First-principles data

r2SCAN predicts that Sc3S [Cmcm] (-3% uniaxial strain along [010]) has a V/N of 19.7 Å^3/atom.
HSE06+D3 predicts that SeO2 [Pmc21] (+1% (010) biaxial strain) has a V/N of 15.1 Å^3/atom. In the lab, unstrained SeO2 (P42/mbc) shows a volume of 14.58 Å³/atom (139 K, diffraction).
MACE-MPA-0 (machine-learned potential) predicts that La2Pt4InSi3 [P-4m2] has a V/N of 19.7 Å^3/atom.
r2SCAN predicts that BaV3O8 [C2/m] (+1% (001) biaxial strain) has a V/N of 15.3 Å^3/atom.
PBEsol gives LaSO [Cmce] (-1.2% (010) biaxial strain) a V/N of 18.6 Å^3/atom. As measured, unstrained LaSO (Cmce) has a volume of 19.43 Å³/atom (diffraction).
r2SCAN gives Ti2MnF9 [P-3m1] a V/N of 15.3 Å^3/atom.
LDA gives C6Al2Cl10N2S4 [P-1] (at 1 GPa) a V/N of 19.0 Å^3/atom. In the lab, C6Al2Cl10N2S4 (P-1) at ambient pressure shows a volume of 22.63 Å³/atom (293 K, diffraction).
PBEsol+D3 gives B3AlSb4 [Amm2] a V/N of 20.3 Å^3/atom.
MACE-MPA-0 (machine-learned potential) predicts that Fe2Co2Pd3 [R3m] has a V/N of 13.5 Å^3/atom.
rev-vdW-DF2 predicts that Ti2SnSe6 [P-31m] (at 0.5 GPa) has a V/N of 22.9 Å^3/atom.
rMS-RPBEl predicts that SrAg4Zn [P-6m2] (+2% biaxial strain in the (0001) plane) has a V/N of 21.9 Å^3/atom.
r2SCAN predicts that Hf2Rh [I4/mmm] has a V/N of 18.5 Å^3/atom.